With DFT (r2SCAN), we obtain for rhombohedral GaIn4P2As3 [R3m] a hole eff. mass (directional harmonic avg.) of 0.089 m₀.

Calculations on orthorhombic TaPt2Pd [Pmmn] (+1.6% biaxial strain in (001), no Poisson relaxation) with DFT (PBEsol) yield a calculated band gap of 0.00 eV.

Calculations on tetragonal Hg7STe6 [I-4m2] with DFT (r2SCAN) yield an atomic volume of 34.1 Å³/atom.

Calculations on antifluorite diberyllium carbide with DFT (PBEsol) yield an atomic volume of 6.7 Å³/atom. Measurements on it find a volume of 6.77 Å³/atom (diffraction).

Calculations on orthorhombic MnPdP [Pmmn] (AFM ↑↑↓↓) with DFT (r2SCAN) yield a magnetization M of 0.00 μB/atom.

Calculations on rhombohedral In2Al5As4Sb3 [R3m] (uniaxially strained by +0.75% along [0001]) with hybrid DFT (HSE06) yield a calculated band gap of 0.30 eV.

With WC, we obtain for cubic NiRhPdGa [F-43m] a magnetization M of 0.22 μB/atom.

Calculations on anatase-type tin(IV) oxide with DFT (r2SCAN) yield a ρ of 6.102 g cm⁻³, a mean nearest-neighbour distance of 2.058 Å, an a of 4.005 Å, a lattice constant c of 10.23 Å and a minimum distance from Sn to any other atom of 2.058 Å. Measurements on SnO2 (cassiterite, P42/mnm) find a density of 6.95 g/cm³ (single crystal).

With DFT (r2SCAN), we obtain for rhombohedral RuNi2Si4 [R-3m] an electronic DOS in a window of about ±0.2 eV centered on the Fermi energy of 0.422 states/eV per atom, a Voigt–Reuss–Hill shear modulus of 56.00 GPa, a Hill-averaged Young's modulus of 152.3 GPa, a c11 of 230.6 GPa, a c12 of 191.3 GPa and a c13 of 107.3 GPa.

Calculations on orthorhombic Lu2Cu2SrPbS6 [Amm2] with DFT (PBEsol) yield a hole eff. mass (directional harmonic avg.) of 1.151 m₀.

Calculations on monoclinic stannic fluoride (SnF4) [C2/c] with PBEsol+D3(BJ) yield a CBM effective mass of 0.42 m₀.

With MACE-MPA-0 (machine-learned potential), we obtain for MnRu3Al2 [P4/mmm] (remark: not the ground state) an atomic volume of 13.5 Å³/atom.